Calculated properties

Task: estimate the TM result for coloradoite (HgTe) (at 2 GPa).
Answer: volume per atom 33.3 Å3/atom
Measurements on HgTe (F-43m) at ambient pressure find a volume of 33.70 Å³/atom (diffraction).

Q: What does vdW-DF2 give for ScAg$_5$ in P4/mmm?
A: The volume per atom is 20.5 Å3/atom.

Task: estimate the HSE12s result for Al$_5$N$_2$P$_2$Sb in R3m (+0.75% axial strain in the [11$\bar{2}$0] direction).
Answer: volume per atom 17.2 Å3/atom

Q: What does DFT-r2SCAN give for WInO4 in P21/c (-3.6% uniaxial strain along [100])?
A: The volume per atom is 11.9 Å3/atom.

Q: What does GFN1-xTB (tight binding) give for In$_3$Al$_4$P$_7$ in R3m?
A: The volume per atom is 23.5 Å3/atom.

Q: What does DFT-r2SCAN give for Al3W2Mo in P2/m?
A: The volume per atom is 15.4 Å3/atom.

Q: What does DFT-r2SCAN give for Li2MgZnSb2 in P-4m2?
A: The volume per atom is 22.8 Å3/atom.

Task: estimate the DFT (LDA) result for AgCuZnSiSe$_4$ in I$\bar{4}$.
Answer: volume per atom 21.6 Å3/atom